{"compound": "Ba2TcH7", "space_group": "Cm", "system": "+6.75% shear strain between [001] and [010]", "method": "B1WC", "theoretical smallest direct gap [eV]": 2.890, "strain energy per atom [meV per atom]": 1.711, "shear stress τ [GPa]": 0.571}
{"compound": "WAu5", "space_group": "Cmmm", "system": "on the lattice of WIr5", "method": "HSE06", "frequency of the lowest Γ-point optical mode (negative values denote imaginary frequencies) [cm^-1]": 116.0}
{"compound": "In5NP3As", "space_group": "Imm2, No. 44", "method": "PBEsol", "average volume per atom [Å³/atom]": 23.6}
{"compound": "CsKLi4AsP", "space_group": "Pmm2, No. 25", "method": "r2SCAN+rVV10", "remark": "doubtful", "harmonic mean of the directional hole effective masses [m_0]": 0.508}
{"compound": "Sr2SiO4", "space_group": "P21/m", "method": "PBEsol", "remark": "doubtful", "harmonic mean of the directional hole effective masses [m_0]": 3.102}
{"compound": "Cs2MnCl4Br2", "space_group": "I4/mmm, No. 139", "method": "PBEsol+U", "maximum spin magnetic moment on a single atom [μB]": 3.518}
{"compound": "Ba2ScZrO6", "space_group": "Fm-3m, No. 225", "method": "HSE06", "density of states within about 0.2 eV of the Fermi energy [states/eV per atom]": 0.502}
{"compound": "Ta3NbRu4", "space_group": "Imm2, No. 44", "method": "r2SCAN", "density of states within about 0.4 eV of the Fermi energy [states/eV per atom]": 0.807, "maximum zone-centre phonon frequency ω_max of the modelled cell [cm^-1]": 236.8, "energy relative to the composition-weighted average of TaRu and NbRu in their Cmmm forms [meV per atom]": 0.337}
{"compound": "CsTl2BiF6", "space_group": "R3, No. 146", "method": "PBEsol", "bulk modulus B_0 [GPa]": 19}
{"compound": "YOsGe3", "space_group": "I4mm", "method": "RPA@r2SCAN", "remark": "doubtful: it includes the strain energy of another functional's geometry", "E_f [eV/atom]": -0.39}
{"compound": "alpha-PbO", "space_group": "P4/nmm", "system": "+3% biaxial strain in the (110) plane, other dimensions held", "method": "r2SCAN+rVV10", "strain energy per atom [meV per atom]": 10.25, "half-trace of the in-plane stress tensor (compression negative) [GPa]": 2.564}
{"compound": "In3Ga2Sb5", "space_group": "R3m", "method": "r2SCAN", "remark": "without LO-TO splitting", "highest Γ-point phonon frequency [cm^-1]": 213}
{"compound": "LiSrP", "space_group": "P6_3/mmc, No. 194", "system": "at the lattice parameters of LiSrAs", "method": "r2SCAN", "absorption edge at α = 10 μm⁻¹ [eV]": 2.606, "R at 589 nm [%]": 28.17, "real refractive index (589 nm)": 3.249, "optical extinction coefficient at a wavelength of 589 nm": 0.199, "real refractive index (193 nm)": 1.505, "optical extinction coefficient at a wavelength of 193 nm": 1.969}
{"compound": "NaZrAsO5", "space_group": "C2/c, No. 15", "method": "HSE06", "remark": "doubtful", "harmonic mean of the directional hole effective masses [m_0]": 0.792}
{"compound": "VNbMoP3", "space_group": "R3", "method": "r2SCAN+SOC", "E_f [eV/atom]": -0.87}
{"compound": "Ti2AgB2", "space_group": "Cmmm, No. 65", "method": "r2SCAN", "E_f [eV/atom]": -0.61}
{"compound": "K4InBr5", "space_group": "I4/m", "method": "GAM", "theoretical band-gap energy [eV]": 2.95}
{"compound": "In2GaP2As", "space_group": "I-4m2, No. 119", "system": "+3% biaxial strain parallel to (001), zero out-of-plane strain", "method": "r2SCAN", "theoretical band-gap energy [eV]": 0.53}
{"compound": "K2Ca2BiAs", "space_group": "P4mm, No. 99", "system": "+1.5% biaxial strain parallel to (001), zero out-of-plane strain", "method": "r2SCAN", "remark": "without LO-TO splitting", "highest Γ-point phonon frequency [cm^-1]": 203}
{"compound": "Cu7AgO4", "space_group": "C2/m, No. 12", "method": "PET-OMat-S (machine-learned potential)", "remark": "doubtful: the cell and its end members may not have kept one structure", "energy relative to the composition-weighted average of Cu2O and Ag2O in their Cmcm forms [meV per atom]": 1.364}
{"compound": "Pb3Si4", "space_group": "R-3m, No. 166", "method": "PBEsol", "bulk modulus B_0 [GPa]": 50}
{"compound": "titanium disulphide", "space_group": "R3m, No. 160", "method": "GFN1-xTB (tight binding)", "remark": "doubtful: it relaxed to a cell whose proportions differ from the given one's by over 8%", "theoretical band-gap energy [eV]": 0.00, "expt.": "TiS2 (P-3m1): band gap = 0.3 eV (give or take 0.1, an indirect gap, at an unstated temperature, by angle-resolved photoemission, on a nearly stoichiometric sample)"}
{"compound": "AlSiP", "space_group": "R3m", "method": "RS-DDH", "theoretical smallest direct gap [eV]": 2.518}
{"compound": "PdRh2Pt", "space_group": "I-4m2, No. 119", "method": "r2SCAN", "theoretical band-gap energy [eV]": 0.00}
{"compound": "LaIrGe", "space_group": "P-6m2", "method": "optPBE-vdW", "E_f [eV/atom]": -0.82}
{"compound": "InSnF5", "space_group": "Immm", "method": "SevenNet-0 (machine-learned potential)", "isotropic shear modulus μ (Hill approximation) [GPa]": 12.75, "Hill-averaged Young's modulus [GPa]": 33.88, "ν_VRH": 0.328, "polycrystalline longitudinal sound velocity [km/s]": 3.662, "polycrystalline transverse sound velocity [km/s]": 1.852, "Debye temperature Θ_D from the average sound velocity [K]": 224.2}
{"compound": "CdZnSeTe", "space_group": "I2_12_12_1, No. 24", "system": "8 GPa", "method": "PBE0-1/3", "remark": "without LO-TO splitting", "highest Γ-point phonon frequency [cm^-1]": 251}
{"compound": "CsSrGaCl6", "space_group": "P312, No. 149", "method": "MS-B86bl", "average volume per atom [Å³/atom]": 38.3}
{"compound": "HfRh4Zn2Si", "space_group": "P4/mmm, No. 123", "method": "PET-MAD-S 1.6 (machine-learned potential)", "bulk modulus B_0 [GPa]": 202}
{"compound": "Sr2AgSn", "space_group": "C2, No. 5", "method": "r2SCAN", "density of states within about 0.4 eV of the Fermi energy [states/eV per atom]": 0.678, "maximum zone-centre phonon frequency ω_max of the modelled cell [cm^-1]": 138.6}
{"compound": "Ba2ScAgO4", "space_group": "P4/mmm, No. 123", "method": "CAM-B3LYP", "theoretical smallest direct gap [eV]": 6.415}
{"compound": "TaWAs2", "space_group": "Imm2", "method": "optPBE-vdW", "E_f [eV/atom]": -0.14}